Calculated properties

When Hg<sub>2</sub>Zn<sub>3</sub>Se<sub>4</sub>Te (No. 44) is calculated with MACE-MPA-0 (machine-learned potential), the formation energy is -0.5 eV/atom.
We ran DFT-PBEsol on wolframite InTaO4 (P2/c) (-3% uniaxial strain along [100]) and found that its lattice constant a is 4.695 Å, its lattice constant b is 5.889 Å, its lattice constant c is 5.220 Å, its density is 8.279 g/cm³, its mean distance to the nearest neighbour is 1.966 Å and its shortest distance from In to its first shell of neighbours is 2.127 Å. Measurements on InTaO4 (wolframite, P2/c) find a = 4.826, b = 5.775, c = 5.155 Å (powder XRD, on the paper's own axes).
When Nb (No. 227) is calculated with LDA (VWN), the calculated band gap is 0.0 eV. As measured, Nb (Im-3m) has a band gap of 0 eV (a metal, no gap).
When C<sub>11</sub>H<sub>17</sub>NSe<sub>3</sub> (No. 1) is calculated with HISS, the calculated band gap is 4.1 eV.